Computed values

Q: What does SevenNet-0 (machine-learned potential) give for V5Pt in Cmmm?
A: The shear modulus (Hill average) is 41.65 GPa, the Young's modulus (Hill average) is 117.7 GPa, the Poisson's ratio (Hill average) is 0.412, the longitudinal speed of sound in a polycrystal is 5.571 km/s, the transverse speed of sound in a polycrystal is 2.151 km/s and the elastic Debye temperature is 302.5 K.

Q: What does DFT-PBEsol give for LiLaTe2 in P3m1?
A: The bulk modulus is 27 GPa.

Q: What does vdW-DF2 give for In3GaN2As2 in Amm2?
A: The density of states within about 0.2 eV of the Fermi level is 0.218 states/eV per atom.

Task: estimate the DFT-PBEsol result for NiAs-type NbS in P63/mmc.
Answer: volume 15 Å³ per atom
When it is measured, the volume is 15.42 Å³/atom (diffraction).

Q: What does SG4 give for tetragonal ordered Cd$_{0.25}$Hg$_{0.25}$Zn$_{0.5}$S in #111?
A: The mean electron effective mass is 0.11 electron masses.

Q: What does DFT-PBEsol give for monoclinic Ba$_{6}$Se$_{3}$TeS$_{2}$ in #12?
A: The calculated band gap is 1.7 eV.

Q: What does DFT (r2SCAN) give for monoclinic ordered Pt$_{3}$Si$_{0.5}$Ge$_{1.5}$ in #12?
A: The shortest distance from Ge to its first shell of neighbours is 2.552 Å and the longest distance from Ge to its first shell of neighbours is 2.625 Å.

Q: What does DFT-PBEsol give for tetragonal Al$_{3}$BN$_{2}$P$_{2}$ in #115 (remark: doubtful: the gap is so narrow that the bands may be inverted)?
A: The hole mass (harmonic mean over directions) is 0.421 m_e.

Q: What does PBEsol+DMFT give for tetragonal cobalt distannide in #140 (-3% uniaxial strain along [110])?
A: The largest lasting moment of a d shell in the paramagnet is 0.165 μB, the largest instantaneous moment of a d shell is 1.380 μB and the mass enhancement of the quasiparticles is 1.337.

Q: What does DFT (r2SCAN) give for tetragonal MoCr$_{7}$ in #139 (+1% biaxial strain in the (001) plane)?
A: The lowest optical phonon at the zone centre (negative if imaginary) is 169.0 cm⁻¹.

Q: What does DFT (r2SCAN) give for rhombohedral Al$_{6}$GaSb$_{3}$As$_{4}$ in #160?
A: The formation energy is -0.4 eV per atom.

Q: What does DFT (r2SCAN) give for ScAlN2 in P4/mmm (at 1.5 GPa) (remark: without LO-TO splitting)?
A: The highest zone-center phonon frequency is 660 cm⁻¹.

Task: estimate the DD-r²SCANH result for Na3In3SeS5 in P31m (at 2 GPa).
Answer: calculated smallest direct gap 3.687 eV

Task: estimate the hybrid DFT (HSE06) result for Mo2IrRh in P4/mmm (+1.6% biaxial strain in the (001) plane).
Answer: calculated band gap 0.0 eV

Task: estimate the DFT (r2SCAN) result for NaPd2 in Fd-3m.
Answer: resistivity at 300 K 9 μΩ cm

Q: What does DFT (r2SCAN) give for orthorhombic CoPdCu in #44?
A: The net magnetic moment is 0.8 μB per atom.